DFT (PBEsol) gives a 2D slab of PdTaNbS6 a WF of 5.58 eV. PBE+D3(BJ) gives ordered SnS0.5Se1.5 in P-3m1 (P-3m1 order with 12% unlike pairs) an E_form of -0.40 eV atom⁻¹. DFT (PBEsol) predicts that HfV4C3 in P6_3/mmc (+2% uniaxial strain along [0001]) has a calculated band gap E_g of 0.00 eV. RPBE predicts that a 2D slab of niobium(IV) selenide (+2.4% biaxial strain in its plane) (remark: without LO-TO splitting) has a maximum zone-center phonon frequency (no LO-TO splitting) of 262 cm⁻¹. RPBE predicts that rock-salt LiBr in Fm-3m has a B_0 of 23 GPa. Measurements on LiBr (Fm-3m) find a bulk modulus of 23.5 GPa (ultrasonic). DFT (PBE) gives magnesium silicon nitride in R3m a ρ of 3.015 g/cm3, a mean nearest-neighbour (NN) spacing of 1.794 Å, a cell length a of 3.098 Å, a cell length c of 15.98 Å and an average nearest-neighbor distance at the 4-coordinate Mg site of 2.019 Å. Experiment gives MgSiN2 (Pna21) a density of 3140 kg/m³ (ceramic, 300 K). LAK gives K2PdPbO4 in I-4m2 a calculated band gap E_g of 0.00 eV. optB88-vdW predicts that lithium niobite in P6_3/mmc (remark: doubtful) has an average electron effective mass of 1.74 m_0. DFT (PBEsol) gives nitratine (nitrate of soda) (remark: doubtful) an orientationally averaged effective hole mass (harmonic average) of 6.824 m_0. PBE+U gives Ba2FeIn2O6 in C2/m an E_form of -2.15 eV atom⁻¹. PET-MAD-S 1.6 (machine-learned potential) gives K2Li2AsBr in R3m an E_form of -0.90 eV atom⁻¹. DFT (r2SCAN) gives a sheet of In2SeS (+4% uniaxial strain in its plane, at right angles to a shortest lattice vector) (remark: doubtful) an orientationally averaged effective hole mass (harmonic average) of 2.230 m_0. MACE-MPA-0 (machine-learned potential) predicts that Mg3CdZn2O6 in Cm (+3% uniaxial strain along [010]) has an energy relative to the unstrained structure of 3.595 meV/atom and a stress along the uniaxial loading direction (positive for tension) of 2.910 GPa. DFT (PBEsol) gives ordered In0.75Ga0.25P in Amm2 (+2.25% shear strain between [100] and [010]) (remark: without LO-TO splitting) a maximum zone-center phonon frequency (no LO-TO splitting) of 339 cm⁻¹. DFT (r2SCAN) gives Ta2NbN3 in Imm2 (+1.2% biaxial strain in the (001) plane) a longest Ta–neighbour distance in the first coordination sphere of 2.185 Å and a strain perpendicular to the (001) plane of -0.806 %. PBE+D3(BJ) gives Mo2SSe2Te in P-3m1 (remark: doubtful) an average electron effective mass of 0.69 m_0. MACE-MPA-0 (machine-learned potential) predicts that TiTaSi2 in Immm has a cell volume per atom of 15.1 Å3/atom. PBE+U gives HgMn5O8 in F-43m a calculated k-mesh bandgap (can be wider than the actual bandgap, values under 0.1 eV given as 0) of 0.00 eV. revTPSS predicts that ordered InGa0.5Al0.5O3 in R3 (remark: doubtful: it includes the strain energy of another functional's geometry) has an E_form of -2.01 eV atom⁻¹. DFT (PBE) predicts that Mn2Co3Ni3 in P-4m2 (+2% uniaxial strain along [001], other dimensions held) (remark: doubtful) has an energy relative to the unstrained structure of 2.718 meV/atom. SCAN gives a 2D slab of WHfTe4 a WF of 5.21 eV. MACE-MPA-0 (machine-learned potential) gives elemental iron in I4/mmm (-1% biaxial strain in the (001) plane) (remark: doubtful) an energy relative to the unstrained structure of 0.851 meV/atom and a mean in-plane stress (negative in compression) of -1.454 GPa. DFT (r2SCAN) predicts that yttrium orthotantalate in C2/c has a cell volume per atom of 21.9 Å3/atom. Experiment gives YTaO4 (P2/c) a volume of 12.22 Å³/atom (diffraction). DFT (PBE) predicts that sodium nitrite in Imm2 (+0.8% uniaxial strain along [010]) has an average electron effective mass of 3.34 m_0. DFT (LDA) gives AgCu2In in P4/mmm a DOS near E_F (about ±0.2 eV) of 0.265 states/eV per atom. SCAN gives Co2Si-type dinickel germanide a DOS near E_F (about ±0.4 eV) of 0.470 states/eV per atom. DFT (PBEsol) gives a 2D slab of PtSSe a mean in-plane stiffness (2D Young's modulus) of 73.57 N/m. CHGNet 0.3.0 (machine-learned potential) predicts that cubic BaTiO3 in Pm-3m has a cell volume per atom of 13.2 Å3/atom. In experiments on it, the volume is 13.61 Å³/atom (diffraction). HSE06@PBE predicts that caesium tetrafluoroaluminate in I-4m2 has a calculated band gap E_g of 9.01 eV. DFT (PBEsol) gives lead zirconium oxide in P4mm (remark: without LO-TO splitting) a maximum zone-center phonon frequency (no LO-TO splitting) of 544 cm⁻¹. hybrid DFT (HSE06) gives K2TlScBr6 in Fm-3m (at 4 GPa) a calculated band gap E_g of 3.11 eV. DFT (r2SCAN) predicts that MgGa3 in Pm-3m has a ρ of 5.464 g/cm3, a mean nearest-neighbour (NN) spacing of 2.927 Å, a cell length a of 4.140 Å and an average nearest-neighbor distance at the 12-coordinate Mg site of 2.927 Å.